DFT results

According to PBEsol+DMFT, B2Fe2Gd (space group I4/mmm, no. 139) (remark: 4f levels left out) has a calculated energy band gap of 0.0 eV. According to r2SCAN, Rb2S4Sn2Sr (space group C2/m, no. 12) has a calculated energy band gap of 1.1 eV. According to vdW-DF-cx, La8Ga6AlTl (space group Fmm2) has a calculated energy band gap of 0.0 eV. At the EV93 level, a (010) slab of ordered Mg0.25Zn0.75O (space group P2_1/m, no. 11) (d_slab = 6.0 Å) shows a calculated energy band gap of 0.6 eV. Measurements on Mg0.25Zn0.75O (alloy, wurtzite, P63mc) find a band gap of 3.8 eV (film, 300 K, optical absorption). According to HLE16, a (100) slab of Ca4GeS5 (space group I4, no. 79) (d_slab = 8.9 Å) has a calculated energy band gap of 3.1 eV. At the r2SCAN level, a (11-20) slab of CGe4Sn3 (space group P3m1, no. 156) (d_slab = 8.1 Å) shows a calculated energy band gap of 0.0 eV. According to HSEsol, Zr3TiTe12 (space group Cm) has a calculated energy band gap of 0.0 eV. At the AK13 level, Ba2Lu4O9Sr (space group R3, no. 146) shows a calculated energy band gap of 5.3 eV. At the HSE06 level, ordered In0.8Al0.2P0.4Sb0.6 (space group C2, no. 5) shows a calculated energy band gap of 0.9 eV. At the HSE06 level, a (110) slab of Pd4RuSc5 (space group P4/mmm, no. 123) (d_slab = 9.1 Å) shows a calculated energy band gap of 0.0 eV. At the HSE06 level, a (110) slab of Cu2Mg3Rh (~9 Å thick, outermost Mg replaced by In) shows a calculated energy band gap of 0.0 eV. According to HSE06, a (110) slab of Al3Rh2Ti (thickness ≈ 8 Å, indices referred to the ordered cell) has a calculated energy band gap of 0.0 eV. At the PBEsol+DMFT level, ordered Hf0.5Zr0.5Ta0.5Nb0.5Sn (space group C2, no. 5) shows a calculated energy band gap of 0.0 eV. According to HISS, a (110) slab of AlNiRh2 (space group Fm-3m, no. 225) (d_slab = 4.2 Å) has a calculated energy band gap of 0.0 eV. According to HSE06, the (100) surface of CaMg2Cu4 (space group I4/mmm) (6.6 Å film) has a calculated energy band gap of 0.0 eV. According to r2SCAN+D3(BJ), ordered Al0.25Ga0.75Te0.5Se0.5 (space group P1, no. 1) has a calculated energy band gap of 0.9 eV. At the r2SCAN level, a (010) slab of C4Si3Ti (space group Cm, no. 8) (d_slab = 4.7 Å) shows a calculated energy band gap of 0.4 eV. According to LAK, a (10-10) slab of AlGeO3 (space group P-31m, no. 162) (d_slab = 16.8 Å) has a calculated energy band gap of 4.0 eV. According to HSE12, a (110) slab of In3Zr5 (t_film ≈ 8 Å, surface ∥ parent {101}_tet, Ga replacing the outermost In) has a calculated energy band gap of 0.0 eV. At the r2SCAN+rVV10 level, the (100) surface of Fe5Pd7 (space group C2/m) (13.2 Å film) shows a calculated energy band gap of 0.0 eV. At the r2SCAN+SOC level, a (11-20) slab of Sb3Te2 (space group R-3m, no. 166) (d_slab = 10.5 Å) shows a calculated energy band gap of 0.0 eV. According to HSE06, a (11-20) slab of AgIn2Ni2 (~9 Å thick, outermost Ag replaced by Au) has a calculated energy band gap of 0.0 eV. At the HSE06 level, the (100) surface of BaNiO2 (space group Cmcm) (8.4 Å film) shows a calculated energy band gap of 1.4 eV. At the HSE06 level, As2FeP2Si4 (space group P1, no. 1) shows a calculated energy band gap of 1.8 eV. According to PBEsol, a (11-20) slab of Sc3Zr (space group P-6m2, no. 187) (d_slab = 9.8 Å) has a calculated energy band gap of 0.0 eV. At the HSE06 level, NiPdAuZn3 (space group I4/mmm) shows a calculated energy band gap of 0.0 eV. At the r2SCAN level, the (100) surface of Zr4TiZn (space group Cmmm) (10.8 Å film) shows a calculated energy band gap of 0.0 eV. At the r2SCAN+rVV10 level, Cu3Ni7 (space group C2/m, no. 12) shows a calculated energy band gap of 0.0 eV. At the r2SCAN+D3(BJ) level, an isolated sheet of Cd2Cl6Mg (space group C2/m, no. 12) (2 layers thick) shows a calculated energy band gap of 4.7 eV. At the r2SCAN+SOC level, a (100) slab of In3Pt2Y2 (space group C2/m, no. 12) (d_slab = 9.5 Å) shows a calculated energy band gap of 0.0 eV. According to HISS, a (010) slab of Rh3V2 (space group Immm, no. 71) (d_slab = 3.6 Å) has a calculated energy band gap of 0.0 eV. At the HSE06 level, a (001) slab of cadmium diarsenide (space group P2_1/c, no. 14) (d_slab = 4.1 Å) shows a calculated energy band gap of 1.1 eV. Experiment gives bulk CdAs2 (I4122) a band gap of 1.0 eV (approximate value, crystalline).